BaNiS3 [P63/mmc], on the lattice of BaPdS3; DFT (LDA); density of states N(E) averaged over approximately E_F ± 0.2 eV 0.255 states/eV per atom
Cr2Ir3Pt3 [Fmmm]; DFT (r2SCAN); density of states N(E) averaged over approximately E_F ± 0.2 eV 0.911 states/eV per atom; spin polarisation in the vicinity of the Fermi level 53.18 %; largest on-site spin moment 2.819 μ_B
Ca6Y2O [Fm-3m], on the lattice of Ca6Sc2O; DFT (PBEsol); density of states N(E) averaged over approximately E_F ± 0.2 eV 1.645 states/eV per atom
4H-Ag, -2% uniaxial strain along [11-20]; hybrid DFT (HSE06); density of states N(E) averaged over approximately E_F ± 0.2 eV 0.236 states/eV per atom; average Fermi velocity 15.90 10⁵ m/s
Hf3Pt [Pm-3n]; DFT (PBEsol); density of states N(E) averaged over approximately E_F ± 0.2 eV 1.087 states/eV per atom
Zr2CoNi [Amm2], -3% uniaxial strain along [001], other dimensions held; vdW-DF-C09; density of states N(E) averaged over approximately E_F ± 0.2 eV 0.820 states/eV per atom; average Fermi velocity 3.150 10⁵ m/s
AgAu2InBi2 [P-4m2]; DFT (LDA); density of states N(E) averaged over approximately E_F ± 0.2 eV 0.402 states/eV per atom
FeSc2Si2 [P4/mbm], on the lattice of FeTi2Si2; DFT (PBEsol); density of states N(E) averaged over approximately E_F ± 0.2 eV 0.624 states/eV per atom; spin polarisation in the vicinity of the Fermi level -0.52 %; largest on-site spin moment 0.683 μ_B
L12 Pt3Sn [Pm-3m], +2% uniaxial strain along [111]; AM05; density of states N(E) averaged over approximately E_F ± 0.2 eV 0.308 states/eV per atom; average Fermi velocity 3.043 10⁵ m/s; strain energy 4.016 meV atom⁻¹; uniaxial stress σ (positive in tension) 4.194 GPa
Co2PtPd [Pmmm]; DFT (LDA); density of states N(E) averaged over approximately E_F ± 0.2 eV 1.154 states/eV per atom; average Fermi velocity 3.094 10⁵ m/s; spin polarisation in the vicinity of the Fermi level -65.28 %; VRH shear modulus G 124.2 GPa; E_VRH 320.6 GPa; largest on-site spin moment 1.779 μ_B
Co2GaGe [Fm-3m], +2.25% uniaxial strain along [111], other dimensions held; WC; density of states N(E) averaged over approximately E_F ± 0.2 eV 0.397 states/eV per atom; average Fermi velocity 4.651 10⁵ m/s; spin polarisation in the vicinity of the Fermi level 33.05 %; largest on-site spin moment 0.617 μ_B; magnetocrystalline anisotropy energy (positive for an easy axis) -0.005 meV atom⁻¹; MAE per unit volume (positive for easy-axis anisotropy) -0.065 MJ/m³
InAlPAs [I41md]; DFT (LDA); density of states N(E) averaged over approximately E_F ± 0.2 eV 0.399 states/eV per atom
Ru6PtPd [Fm-3m]; DFT (r2SCAN); density of states N(E) averaged over approximately E_F ± 0.2 eV 1.073 states/eV per atom
SrZn3Ga [I4mm], +1.5% biaxial strain in the (110) plane, other dimensions held; DFT (PBEsol); density of states N(E) averaged over approximately E_F ± 0.2 eV 0.458 states/eV per atom; strain energy 3.066 meV atom⁻¹; mean in-plane stress (negative in compression) 1.912 GPa
BaFeO2H [P4/mmm]; DFT (LDA); density of states N(E) averaged over approximately E_F ± 0.2 eV 0.412 states/eV per atom; spin polarisation in the vicinity of the Fermi level -44.50 %; largest on-site spin moment 2.295 μ_B
CuFeS2 [P-4m2], on the lattice of CuAlS2; DFT (r2SCAN); density of states N(E) averaged over approximately E_F ± 0.2 eV 0.703 states/eV per atom; average Fermi velocity 2.130 10⁵ m/s; spin polarisation in the vicinity of the Fermi level -41.00 %; largest on-site spin moment 3.612 μ_B [expt.: unstrained CuFeS2 (chalcopyrite, tetragonal, I-42d): ordered moment = 3.23 μB (for Fe, 300 K, powder neutron diffraction)]